According to PBEsol, the (001) CoMnSi surface (Pnma) (d_slab = 13.6 Å) has a surface energy of 2.69 J/m².
At the WC level, a neutral Cr-on-Au antisite in AuCrS2 (R-3m) (32-atom cell, from the pure elements) (remark: doubtful: it includes the strain energy of another functional's geometry) shows a formation energy of 0.13 eV.
At the PBE+D3(BJ) level, a neutral Te interstitial in BiSbSTe2 (R3m) (35-atom cell) shows a displacement d_max of the most displaced host atom of 3.047 Å.
At the r2SCAN+rVV10 level, HfN3Zr2 (P-3m1) shows a mean density of states in a window of roughly ±0.4 eV centred on EF of 0.253 states/eV per atom.
According to LDA, As3B2Cs2O16PZn2 (P1) has an excess enthalpy over a mechanical mixture of P-1 CsZnBP2O8 and P-1 CsZnBAs2O8 of 2.432 meV atom⁻¹.
At the PBE level, the neutral Si vacancy (site 1 of 2) in ordered Ge0.5Si2.5N4 (I-4) (28 atoms/cell) shows a cell spin magnetic moment of 4 μ_B and a largest atomic spin magnetic moment of 0.455 μ_B.
According to r²SCAN, Ga on the Sn site in vacancy-ordered double perovskite Cl6Rb2Sn (Fm-3m) (site fraction 1/4) has a calculated max. energy gap near EF of 2.958 eV and a calculated occupied-unoccupied gap of 0.000 eV. As measured, undoped Cl6Rb2Sn (Fm-3m) has an optical gap of 4.42 eV (powder, diffuse reflectance).
At the PBE level, the neutral In vacancy (6-fold site) in shandite-type In2Ni3S2 (28 atoms/cell) shows a mean radial shift ⟨Δr⟩ of the defect's first neighbours (negative if inward) of 0.126 Å and a displacement d_max of the most displaced host atom of 0.138 Å.
According to PBE, Cl on the O site (next to 2 Ti) in orthorhombic perovskite BaO3Ti (doped with 16.7% chlorine) has an a of 4.400 Å, a lattice constant b of 5.791 Å, a cell parameter along the c axis of 5.801 Å, a mean dopant–neighbour distance over the 2 closest atoms of 2.454 Å and a volume change per atom of 10.28 %.
According to MEAM (force field), the (111) fcc Rh surface (d_slab = 19.7 Å) has a surface energy of 2.60 J/m².
At the PBE level, Hf2ReSe8W (Pmm2) shows a mean density of states in a window of roughly ±0.4 eV centred on EF of 0.425 states/eV per atom.
According to PET-OMat-S (machine-learned potential), the (100) surface of TiNiGe2 (Pmn21) (9.8 Å film) has a surface energy of 1.10 J/m².
At the LDA level, a freestanding sheet of paralaurionite (ClHOPb) (2L) shows an electron affinity χ of 3.42 eV.
At the PBEsol level, Co on the Fe site in Al9BaFe2 (P6/mmm) (site fraction 1/4) shows a substitution energy E_sub of -0.61 eV.
At the PET-MAD-S 1.6 (machine-learned potential) level, TiNbGe4 (F222) shows a minimum optical phonon frequency ω_min at the Γ point (imaginary modes negative) of 97.79 cm-1.
At the SevenNet-0 (machine-learned potential) level, the (010) surface of HfSn3O8 (Cmmm) (10.3 Å film) shows a surface energy of 1.10 J/m².
According to SevenNet-l3i5+D3(BJ) (machine-learned potential), HfO3Zn (C2/m) has a volume per atom of 12.5 Å³/atom.
According to LDA, Cd substituting for In in InNa3O2 (Pmmm) (1 in 4) has a mean density of states in a window of roughly ±0.4 eV centred on EF of 0.211 states/eV per atom.
At the PET-OMat-S (machine-learned potential) level, Cu3Sn2Bi (P-3m1) shows a C44 of 33.01 GPa and a polycrystalline Poisson's ratio ν (Hill average) of 0.333.
According to r²SCAN, AlCdInO4 (Imma) has an a of 6.009 Å, a lattice constant b of 6.369 Å, a cell parameter along the c axis of 8.889 Å, a density of 6.213 g/cc, an average nearest-neighbour interatomic distance of 2.004 Å and an average nearest-neighbor distance around Cd (CN = 4) of 2.183 Å.
According to LDA, P on the Se site (site 3 of 3) in ordered ZnS0.5Se0.5 (P3m1) (doped with 16.7% phosphorus) has a calculated occupied-unoccupied gap of 0.000 eV.
According to PBEsol, the (100) AsFe2LaN surface (Cmcm) (d_slab = 7.7 Å) (remark: doubtful) has a work function φ of 3.73 eV.
At the PBE level, a neutral Bi-on-Na antisite defect in AgBi3Na2S6 (P-1) (24-atom simulation cell, with respect to the elemental phases) (remark: doubtful) shows a formation energy of 3.00 eV.
According to SevenNet-l3i5 (machine-learned potential), α-Al2O3 (R-3c) has a shear modulus (VRH average) of 141.6 GPa, a Young's modulus (Voigt–Reuss–Hill average) of 352.1 GPa, a C11 of 438.7 GPa, a C12 of 149.8 GPa, a C13 of 108.3 GPa and a C33 of 447.6 GPa. Experimentally, it has a shear modulus of 160 GPa (typical, >99% Al2O3 sintered ceramic), a Young's modulus of 400 GPa (corundum, ceramic, sintered), a C11 of 496.9 GPa (α), a C12 of 163 GPa (corundum, single crystal, adiabatic), a C13 of 116 GPa (trigonal (rhombohedral), single crystal) and a C33 of 490.2 GPa (corundum, single crystal, 298 K).